DFT results

When monoclinic Ga2S2Se [No. 9] is calculated with PET-OMat-S (machine-learned potential), the average volume per atom is 24 Å³ per atom.

When tetragonal AlGaSc2N4 [No. 123] (pressure: 4.5 GPa) is calculated with optB88-vdW, the average volume per atom is 10 Å³ per atom.

We ran PBEsol+D3(BJ) on rock-salt KF ((111) plane strained biaxially by -0.8%) and found that its average volume per atom is 18 Å³ per atom. As measured, unstrained KF (Fm-3m) has a volume of 19.11 Å³/atom (diffraction).

We ran PET-OMat-S+D3(BJ) (machine-learned potential) on MgZn2O3 [P3m1] and found that its average volume per atom is 12 Å³ per atom.

We ran PET-OMAD-S (machine-learned potential) on cubic Pt3CoSi8 [No. 221] and found that its average volume per atom is 15 Å³ per atom.

We ran BEEF-vdW on trigonal Zn2Pt2LaSr [No. 164] and found that its average volume per atom is 24 Å³ per atom.

When B2 MnNi [No. 221] (+4.5% axial strain in the [111] direction) is calculated with HSE, the average volume per atom is 13 Å³ per atom. As measured, unstrained MnNi (Pm-3m) has a volume of 13.23 Å³/atom (diffraction).

When tetragonal Al4Fe5Si [No. 123] ((110) plane strained biaxially by -3%) is calculated with PET-OMat-S (machine-learned potential), the average volume per atom is 11 Å³ per atom.

When orthorhombic W3Ta [No. 63] is calculated with GGA-PBEsol, the average volume per atom is 16 Å³ per atom.

When monoclinic RhIrP2S2 [No. 4] is calculated with r²SCAN, the average volume per atom is 15 Å³ per atom.

We ran GGA-PBEsol on tetragonal AlBN2 [No. 115] (pressure: 5 GPa) and found that its average volume per atom is 8 Å³ per atom.

When tetragonal CaCdTe2 [No. 123] is calculated with GGA-PBEsol, the average volume per atom is 29 Å³ per atom.

We ran r²SCAN+D3(BJ)-ATM+SOC on TaW2Mo [Immm] (at 4 GPa) and found that its average volume per atom is 16 Å³ per atom.

When triclinic TlTeS [No. 1] ((001) plane strained biaxially by +0.75%) is calculated with GGA-PBEsol, the average volume per atom is 29 Å³ per atom.

When monoclinic AlGa2InP3Sb [No. 8] is calculated with HISS, the average volume per atom is 23 Å³ per atom.

We ran PET-MAD-S 1.6 (machine-learned potential) on NaCl-type SrO (-2.4% axial strain in the [111] direction) and found that its average volume per atom is 17 Å³ per atom. In experiments on unstrained SrO (Fm-3m), the volume is 14.99 Å³/atom (diffraction).

We ran GGA-PBEsol on rhombohedral Lu5C [No. 166] and found that its average volume per atom is 24 Å³ per atom.

We ran GGA-PBEsol on tetragonal GaAl2InSb4 [No. 82] and found that its average volume per atom is 30 Å³ per atom.

When chalcopyrite ZnGeSb2 [I-42d] is calculated with TM, the average volume per atom is 28 Å³ per atom.

We ran rigid-ion Morse (force field) on lithium niobate-type TiMgO3 ((10-10) plane strained biaxially by +1%) and found that its average volume per atom is 10 Å³ per atom. In the lab, unstrained TiMgO3 (R-3) shows a volume of 10.25 Å³/atom (diffraction).

We ran HSE on hexagonal TiS [No. 187] and found that its average volume per atom is 14 Å³ per atom. As measured, TiS (R-3m) has a volume of 14.86 Å³/atom (diffraction).

When rhombohedral Zn4MgSeTe4 [No. 160] (pressure: 1 GPa) is calculated with PET-MAD-S 1.6 (machine-learned potential), the average volume per atom is 28 Å³ per atom.

We ran MS0 on cubic GaAlIr2 [No. 225] and found that its average volume per atom is 13 Å³ per atom.

We ran GGA-PBEsol on ScGaAl2N4 [Pmm2] (+2% biaxial strain in the (001) plane) and found that its average volume per atom is 12 Å³ per atom.